Lu4Rh7Ge6 (Im-3m): theory against experiment

### Lattice constant a
| source | value | notes |
|---|---|---|
| experiment | 8.244 Å | diffraction |
| experiment | 8.243 Å | U4Re7Si6 type |
| r2SCAN | 8.258 Å | calculated |

### Volume
| source | value | notes |
|---|---|---|
| experiment | 16.48 Å³/atom | diffraction |
| r2SCAN | 16.56 Å³/atom | calculated |
| PBE | 16.94 Å³/atom | calculated |